Calculations on a 2D sheet of 2H-MoTe₂ (1 layer) with HSE06@PBE yield a calculated band-gap energy of 1.57 eV. As measured, MoTe2 (P63/mmc) has an optical gap of 1.1 eV (nanostructure, 1 layer, absorption spectrum).

With PBE0@PBE, we obtain for a neutral selenium vacancy in wurtzite SeZn (space group P6₃mc, no. 186) (36-atom cell) a calculated maximum gap around the Fermi energy of 3.233 eV and a calculated energy of the lowest unoccupied state relative to the highest occupied state of 3.233 eV. Measurements on undoped SeZn (wurtzite, P63mc) find a band gap of 2.8 eV (300 K, direct).

Calculations on neutral interstitial sulfur in SSe₂TeZn₄ (space group P3m1, no. 156) (32-atom cell) with r²SCAN yield a calculated maximum gap around the Fermi energy of 0.923 eV and a calculated energy of the lowest unoccupied state relative to the highest occupied state of 0.923 eV.

Calculations on the (001) surface of MgTiO3 (space group C2/m) (6.4 Å film) with SevenNet-l3i5+D3(BJ) (machine-learned potential) yield a surface energy per unit area of 0.88 J/m^2.